Simulation summary

At the r2SCAN+U level, orthorhombic CsO$_2$ in Pnma shows a volumetric mass density of 3.86 g/cm³. Measurements on CsO2 (tetragonal, I4/mmm) find a density of 3.8 g/cm³.
At the r2SCAN level, cubic CoCuAl$_2$ in Fm$\bar{3}$m shows an atomic volume of 12.2 A^3/atom.
At the r2SCAN level, orthorhombic HoHgCd in Immm (remark: 4f moments left out; the magnetic order is undecided) shows a magnetic moment of 0.05 μB per atom.
At the HSE06 level, elpasolite Rb$_2$NaYF$_6$ shows an atomic volume of 17.7 A^3/atom. When Rb2NaYF6 (Fm-3m) is measured, the volume is 17.59 Å³/atom (diffraction).
At the r2SCAN level, cubic Zr$_6$InPb in Fm$\bar{3}$m shows a shear modulus μ of 48 GPa and an E-modulus of 124 GPa.
According to HSE06, cubic Rb$_2$SeCl$_6$ in Fm$\bar{3}$m has a theoretical band gap of 3.22 eV.
According to r2SCAN, Mg6Ni16Si7 in Fm-3m has a ΔH$_f$ of -0.53 eV per atom.
According to r2SCAN, orthorhombic Yb$_2$(BO$_3$)F in Amm2 has a maximum local magnetic moment of 0.06 μ_B, a magnetization of 0.01 T and a magnitude of the spin polarization at the Fermi level of 66 %.
According to r2SCAN+rVV10, monoclinic PdCl$_3$ in C2 has a magnetic moment of 0.00 μB per atom.
At the r2SCAN level, tetragonal BaMg$_2$AgIn in I4mm shows a volumetric mass density of 4.77 g/cm³, an energy relative to competing phases of 39 meV atom⁻¹, a cohesive energy per atom of 2.43 eV per atom and a DOS at the Fermi level of 0.87 per eV per atom.
According to r2SCAN, trigonal Cr$_2$Mo$_2$Si$_2$N$_7$ in P$\bar{3}$m1 has a volumetric mass density of 5.79 g/cm³, a cohesive energy per atom of 5.61 eV per atom and a DOS at the Fermi level of 0.17 per eV per atom.
At the HSE06 level, rhombohedral KAuF$_6$ in R$\bar{3}$ shows a theoretical band gap of 4.43 eV.
At the PBE level, tetragonal MgGa in I4$_1$/a shows a B$_0$ of 49 GPa.
According to PBE, RbBa2CrTe4Br in I4/mcm has a ΔH$_f$ of -1.14 eV per atom.
According to the RPA on formation and cohesion (on PBEsol's orbitals), orthorhombic ZnGeN2 in Pna21 has a RPA atomization energy per atom of 3.88 eV per atom and a formation energy E$_f$ at the RPA level of -0.29 eV per atom.
According to r2SCAN+U, KFe2SbO5 in R3 has a volumetric mass density of 4.22 g/cm³ and an energy relative to competing phases of 56 meV atom⁻¹.
According to PBE, tetragonal ZnBeS$_2$ in I$\bar{4}$2d has a shear modulus μ of 47 GPa and an E-modulus of 118 GPa.
According to r2SCAN+rVV10, triclinic Si$_2$H$_6$Te in P$\bar{1}$ has a volumetric mass density of 2.28 g/cm³, an energy relative to competing phases of 6 meV atom⁻¹ and a cohesive energy per atom of 2.92 eV per atom.
At the r2SCAN+D4 level, triclinic C$_5$H$_5$NBrCl in P$\bar{1}$ shows an atomic volume of 12.8 A^3/atom. When it is measured, the volume is 12.59 Å³/atom (295 K, diffraction).
According to r2SCAN+rVV10, rhombohedral La$_2$BiSb in R$\bar{3}$m has a ΔH$_f$ of -1.41 eV per atom.
According to r2SCAN, double perovskite Ba$_2$LuTaO$_6$ has a ΔH$_f$ of -3.49 eV per atom.
At the r2SCAN level, Ir2CoGe in I4/mcm shows a maximum local magnetic moment of 1.71 μ_B, a magnetization of 0.00 T, a magnitude of the spin polarization at the Fermi level of 0.0 % and a lowest energy among non-FM spin configurations, referenced to FM of -109 meV per magnetic atom.
At the r2SCAN+rVV10 level, monoclinic CrP$_4$ in C2/c shows a volumetric mass density of 3.80 g/cm³ and a cohesive energy per atom of 3.92 eV per atom.
At the HSE06 level, tetragonal Li$_4$Mg$_2$AlSi in P$\bar{4}$m2 shows a ΔH$_f$ of -0.18 eV per atom.